Simulation summary

When lead bismuth oxide (Pb<sub>3</sub>BiO<sub>6</sub>) (space group R-3) is calculated with SCAN, the DOS within ~0.2 eV of E<sub>F</sub> is 0.112 states/eV per atom.
We ran rMS-RPBEl on Br<sub>2</sub>CTe<sub>4</sub> (space group Pna2<sub>1</sub>) (remark: doubtful: it includes the strain energy of another functional's geometry) and found that its enthalpy of formation is 0.2 eV per atom.
When ZrV2 (space group P6/mmm) is calculated with r²SCAN (remark: doubtful), the average electron speed at the Fermi level is 2.644 10⁵ m/s.
We ran r2SCAN+rVV10+SOC on Mg<sub>3</sub>S<sub>6</sub>Te<sub>2</sub>Zn<sub>5</sub> (space group P3m1) and found that its m<sub>e</sub>* is 0.23 m0.
When P<sub>4</sub>Pb<sub>2</sub>SiSn (space group I-4) is calculated with GGA-PBEsol, the average volume per atom is 24 Å³ per atom.
We ran HISS on LiNb13O33 (space group C2/m) (+0.75% shear strain between [100] and [010]) (remark: doubtful: the cells may differ in a second way, such as a distortion that only some of them made, so their differences needn't come from the stated change) and found that its m<sub>e</sub>* is 0.86 m0.
When silver gallium selenide (AgGaSe<sub>2</sub>) (space group R-3m) is calculated with GGA-PBEsol, the DOS within ~0.2 eV of E<sub>F</sub> is 0.055 states/eV per atom, the C<sub>11</sub> is 76.84 GPa, the C<sub>12</sub> is 30.62 GPa, the C<sub>13</sub> is 35.11 GPa, the C<sub>33</sub> is 219.7 GPa and the C<sub>44</sub> is 0.40 GPa.
We ran HSE on the Co-Ru compound CoRu<sub>8</sub> (space group I4/mmm) and found that its DOS within ~0.2 eV of E<sub>F</sub> is 0.831 states/eV per atom.
We ran GGA-PBEsol on rubidium potassium mercury antimonide (RbKHgSb) (space group P-6m2) and found that its average volume per atom is 37 Å³ per atom.
We ran PET-OMat-S (machine-learned potential) on the Ru-Ni-Co compound RuNi<sub>3</sub>Co<sub>2</sub> (space group P3m1) and found that its compression modulus is 199 GPa.
When scandium indium oxide (ScInO<sub>3</sub>) (space group Pmn2<sub>1</sub>) is calculated with MACE-MPA-0+D3(BJ) (machine-learned potential), the lowest optical phonon frequency at Γ (imaginary shown as negative) is 41.56 cm-1.
In experiments on GaTe (monoclinic layered, C2/m) at ambient pressure, the band gap is 1.66 eV (photoluminescence). We ran HISS on NaCl-type GaTe (at 4 GPa) and found that its calculated bandgap is 0.0 eV.
When Zr4Pt4SnGeSi2 (space group Pm) (+2.4% uniaxial strain along [001], other dimensions held) is calculated with HSE (remark: doubtful), the m<sub>e</sub>* is 0.91 m0.
We ran WC on hafnium zirconium carbide (Hf<sub>3</sub>ZrC<sub>2</sub>) (space group Pm) (+2% strain along the [010] axis, no transverse cell relaxation) and found that its DOS within ~0.2 eV of E<sub>F</sub> is 0.570 states/eV per atom.
We ran WC on the Ta-Mn-Co compound Ta<sub>5</sub>Mn<sub>4</sub>Co (space group P4/mmm) (at 16 GPa) and found that its calculated bandgap is 0.0 eV.
When AsAlNSb (space group P3m1) is calculated with HSE (remark: doubtful: it includes the strain energy of another functional's geometry), the enthalpy of formation is 0.5 eV per atom.
We ran GGA-PBEsol on CuIn2PSe2 (space group I-4m2) and found that its G<sub>VRH</sub> is 25.29 GPa, its Young's modulus (Voigt–Reuss–Hill average) is 67.06 GPa, its C<sub>11</sub> is 106.2 GPa, its C<sub>12</sub> is 33.82 GPa, its C<sub>13</sub> is 53.41 GPa and its C<sub>33</sub> is 83.62 GPa.
We ran GGA-PBEsol on cesium potassium rhodium oxide (CsK<sub>2</sub>RhO<sub>2</sub>) (space group I4/mmm) (under biaxial strain of +1% in the (001) plane) and found that its net spin moment is 0.3 μ_B/atom.
When Ag<sub>2</sub>GeS<sub>2</sub>Te (space group Cmc2<sub>1</sub>) (lattice parameters set to Ag<sub>2</sub>SnS<sub>2</sub>Te values) is calculated with HSE, the calculated minimum direct band gap is 1.338 eV.
We ran HSE on hafnium vanadium chromium nitride (Hf<sub>4</sub>VCrN<sub>4</sub>) (space group Cm) and found that its calculated bandgap is 0.0 eV.
When CmO<sub>2</sub> (space group Fm-3m) (biaxially strained by -1.5% in the (111) plane, cell otherwise fixed) is calculated with HSE, the largest local spin magnetic moment μ<sub>spin</sub> is 6.010 μ_B.
We ran r2SCAN+D3(BJ) on zirconium molybdenum oxide (ZrMo<sub>2</sub>O<sub>8</sub>) (space group P-3m1) (-1% [1-100] uniaxial strain) (remark: doubtful: it relaxed to a cell whose proportions differ from the given one's by over 8%) and found that its directionally averaged hole effective mass (harmonic mean) is 2.951 m0, its total energy per atom referenced to zero strain is -1.599 meV per atom and its uniaxial stress σ (positive in tension) is 1.573 GPa.
When PuRu2Si2 (space group Fmmm) is calculated with PET-OMat-S (machine-learned potential) (remark: not the ground state), the average volume per atom is 17 Å³ per atom.
Experimentally, S2Si (I-42d) has a volume of 21.34 Å³/atom (diffraction). We ran vdW-DF2 on CdI2-type S<sub>2</sub>Si and found that its average volume per atom is 20 Å³ per atom.